{"formula": "PtS2 (platinum disulphide)", "sg": "Fd-3m, No. 227", "xc": "PET-OMat-S (machine-learned potential)", "remark": "without LO-TO splitting", "maximum zone-center phonon frequency (no LO-TO splitting) [cm^-1]": 345, "experiment": "PtS2 (P-3m1): highest zone-centre phonon = 343 cm⁻¹ (film, Raman)"}
{"formula": "InGa2AlO6", "sg": "R3", "xc": "SevenNet-0 (machine-learned potential)", "remark": "without LO-TO splitting", "maximum zone-center phonon frequency (no LO-TO splitting) [cm^-1]": 641}
{"formula": "NbWNiSi6", "sg": "I4mm, No. 107", "xc": "PET-OMat-S (machine-learned potential)", "remark": "without LO-TO splitting", "maximum zone-center phonon frequency (no LO-TO splitting) [cm^-1]": 494}
{"formula": "CaTi2GeO6", "sg": "Fm-3m, No. 225", "case": "at 9 GPa", "xc": "PBEsol", "remark": "without LO-TO splitting", "maximum zone-center phonon frequency (no LO-TO splitting) [cm^-1]": 941}
{"formula": "SnGeO4", "sg": "P-42_1m, No. 113", "xc": "MACE-MPA-0+D3(BJ) (machine-learned potential)", "remark": "without LO-TO splitting", "maximum zone-center phonon frequency (no LO-TO splitting) [cm^-1]": 772}
{"formula": "Sc2BiO4Br", "sg": "P4/mmm, No. 123", "xc": "MACE-MPA-0 (machine-learned potential)", "remark": "without LO-TO splitting", "maximum zone-center phonon frequency (no LO-TO splitting) [cm^-1]": 475}
{"formula": "Al2AsSb", "sg": "P-4m2", "case": "-2% uniaxial strain along [110]", "xc": "PET-MAD-S 1.6 (machine-learned potential)", "remark": "without LO-TO splitting", "maximum zone-center phonon frequency (no LO-TO splitting) [cm^-1]": 360}
{"formula": "zinc-blende gallium(III) antimonide", "case": "-1.6% uniaxial strain along [001]", "xc": "PET-OMAD-S+D3(BJ) (machine-learned potential)", "remark": "without LO-TO splitting", "maximum zone-center phonon frequency (no LO-TO splitting) [cm^-1]": 227, "experiment": "GaSb (F-43m): highest zone-centre phonon = 226 cm⁻¹ (by Raman scattering, on a bulk sample)"}